Calculated properties

Formula, Symmetry, System, experiment, Method, Remark, Result
CsLiO, Cmcm, -, -, DFT-PBEsol, -, static relative permittivity 10.3
cubic perovskite SrTiO₃, -, -, -, SevenNet-l3i5 (machine-learned potential), -, ΔE relative to R3m 1.38 meV/atom
In₃GaSe₄, I-42m, -, -, CHGNet 0.3.0 (machine-learned potential), -, lowest q = 0 optical phonon frequency ν_opt (minus sign if imaginary) -61.17 cm⁻¹
YAl3N4, Pm-3m, on the lattice of ScAl3N4, -, DFT-PBE, -, hole effective mass (harmonic mean over directions) 0.424 mₑ
BiOCl, Pnma, -, "BiOCl (P4/nmm): smallest direct gap 3.5 eV (298 K, optical absorption)", PBE+D3(BJ), -, "computed direct gap Eg,dir 3.326 eV"
SnOS, P3m1, -, -, rev-vdW-DF2, -, E_form -0.91 eV per atom
Au5Pd3Sn8, P-3m1, +1.5% biaxial strain in the (0001) plane, -, DFT-PBEsol, -, atomic volume 21.6 Å³/atom
MnFe₂Ni₉, Cmmm, "(100) plane strained biaxially by +3%, remaining dimensions unchanged", -, LAK, -, average DOS within approximately ±0.4 eV of the Fermi level 0.418 states/eV per atom; spin polarization around the Fermi energy -38.86 %; maximum local spin moment 3.719 μB
Sr₂LaTaAs₄, C2/m, -, -, DFT-PBE, -, E_form -0.97 eV per atom
Al₅BAs₆, P3m1, -, -, LAK, -, atomic volume 22.1 Å³/atom
ZnF₂, Fm-3m, -, ZnF2 (P42/mnm): volume 11.55 Å³/atom (diffraction), LDA+U, -, atomic volume 9.5 Å³/atom
InGaTe₂, -, 2D slab, -, DFT-PBEsol, doubtful, hole effective mass (harmonic mean over directions) 0.234 mₑ